First-principles data

Al$_{4}$Ni$_{2}$PtIr (space group R$\bar{3}$m, #166) was studied in AM05, where its density of states within about 0.2 eV of the Fermi level equals 0.408 states/eV per atom.

Within hybrid DFT (HSE06), Au$_{5}$VAs (space group P4/mmm, #123) (remark: not the ground state) is found to have an energy of formation of 0.02 eV/atom.

Within DFT (r2SCAN), TaHf$_{3}$C$_{2}$N$_{2}$ (space group R$\bar{3}$m, #166) is found to have an energy of formation of -1.52 eV/atom.

Within DFT (PBEsol), AlCu$_{2}$BO$_{4}$ (space group I$\bar{4}$, #82) is found to have a volume of 9.4 Å³/atom.

Measurements on unstrained MgGeO3 (R-3) find a volume of 9.67 Å³/atom (diffraction). ilmenite-type magnesium metagermanate (uniaxial [0001] strain of +1%) was studied in hybrid DFT (HSE06), where its volume equals 9.7 Å³/atom.

PbBaAsCl (space group Pmm2, #25) (lattice fixed to that of BaPbPCl) was studied in r2SCAN+rVV10, where its density of states within about 0.2 eV of the Fermi level equals 0.213 states/eV per atom.

TaV2Mo3 (space group I4/mmm) was studied in optB88-vdW (remark: doubtful: it includes the strain energy of another functional's geometry), where its energy of formation equals -0.12 eV/atom.

monoclinic Ag2NiPbO4 (silver nickel lead oxide) (space group P2/m) was studied in PBEsol+DMFT (remark: not the ground state), where its largest lasting moment of a d shell in the paramagnet equals 1.861 μB and its largest instantaneous moment of a d shell equals 1.904 μB.

Within evGW0@r2SCAN, monoclinic Ga2SSeTe (space group Cm) is found to have a theoretical band gap of 1.93 eV.

Within PBEsol+SOC, MoCrO$_{3}$ (space group R$\bar{3}$c, #167) is found to have a net moment of 0.77 μB/atom.

MnNaAs (space group P4/nmm, #129) (external pressure of 4.5 GPa) was studied in DFT (LDA), where its net moment equals 0.47 μB/atom.

PbGe2SeTe2 (space group I4/mmm) was studied in DFT (r2SCAN), where its lattice constant a equals 4.277 Å, its lattice constant c equals 18.20 Å, its density equals 6.848 g/cm³ and its mean distance to the nearest neighbour equals 2.948 Å.

AuAgGeO$_{2}$ (space group C2/c, #15) was studied in B1WC, where its theoretical smallest direct gap equals 1.794 eV.

Pd$_{3}$Pt (space group Cmmm, #65) was studied in EAM (force field), where its shear modulus (Hill average) equals 61.12 GPa, its Young's modulus (Hill average) equals 169.0 GPa, its Poisson's ratio (Hill average) equals 0.383, its longitudinal speed of sound in a polycrystal equals 4.690 km/s, its transverse speed of sound in a polycrystal equals 2.046 km/s and its elastic Debye temperature equals 281.3 K.

As measured, FeCaO2 (P4/mmm) has a volume of 12.69 Å³/atom (diffraction). infinite-layer FeCaO$_{2}$ (space group P4/mmm, #123) was studied in DFT (r2SCAN), where its volume equals 11.9 Å³/atom.

Within r2SCAN+rVV10, carbon dioxide (space group P4$_{2}$/mnm, #136) (external pressure of 2 GPa) is found to have a theoretical band gap of 7.13 eV.